DFT results

4H-carborundum, external pressure of 2 GPa by GW (G0W0@PBEsol) → calculated smallest direct gap 4.293 eV; vs observed: SiC (cubic, F-43m) at ambient pressure: smallest direct gap = 6.0 eV (300 K)
Zn$_{3}$GeO$_{4}$ in R3m, No. 160 by DFT-LDA → calculated smallest direct gap 0.764 eV
Li$_{4}$ZrTiSi$_{2}$O$_{10}$ in P4mm, No. 99, ε$_{biax}$ = +2.4% in the (001) plane by RPBE → calculated smallest direct gap 3.389 eV
tetragonal lead(II) titanate in P4mm, No. 99 by r2SCAN meta-GGA → calculated smallest direct gap 3.182 eV
orthorhombic germanium(II) sulfide by GLLB-SC → calculated smallest direct gap 1.980 eV; vs observed: smallest direct gap = 1.7 eV (single crystal, 20 K, photoreflectance)
Cd$_{4}$S$_{3}$Se in P3m1, No. 156 by GLLB-SC → calculated smallest direct gap 1.742 eV
GaAlSb2 in P3m1 by DFT (PBEsol) → calculated smallest direct gap 0.226 eV
Cs$_{3}$Bi (tricesium bismuthide) in Fm-3m, No. 225 by DFT-LDA → calculated smallest direct gap 0.975 eV
PbSiC$_{2}$ in R3m, No. 160, ε$_{biax}$ = -3% in the (0001) plane by RPBE → calculated smallest direct gap 0.443 eV
BaPbTi2O6 in Pmm2, on the lattice of BaPbSn2O6 by DFT (PBEsol) → calculated smallest direct gap 1.954 eV
ruthenium iron silicide (RuFe$_{3}$Si$_{4}$) in R3, No. 146, +1% (0001) biaxial strain, out-of-plane dimension fixed by GW (G0W0@PBE) (remark: doubtful: the step to a band edge, which was taken from another method's bands, may not hold here) → calculated smallest direct gap 0.212 eV
barium zirconium titanium oxide (Ba$_{3}$ZrTi$_{2}$O$_{9}$) in P4/mmm, No. 123, +4.5% shear, axes [110] and [001] by HSE06 hybrid DFT → calculated smallest direct gap 3.222 eV
CaSc$_{2}$Si$_{2}$O$_{8}$ in P-3c1, No. 165, ε$_{biax}$ = -2.4% in the (0001) plane by HSE06 hybrid DFT → calculated smallest direct gap 6.364 eV
zirconium titanium tin selenide (ZrTiSnSe$_{6}$), two-dimensional structure by HSE06 hybrid DFT → calculated smallest direct gap 1.304 eV
beta-MoSi2 in P6222, +3.6% biaxial strain in the (0001) plane by DFT (PBEsol) (remark: doubtful: the gap is so narrow that the bands may be crossed or inverted) → calculated smallest direct gap 0.329 eV
indium aluminum oxide (In$_{3}$AlO$_{6}$) in R3, No. 146, ε$_{biax}$ = +1.6% in the (0001) plane by HSE06@PBE → calculated smallest direct gap 2.981 eV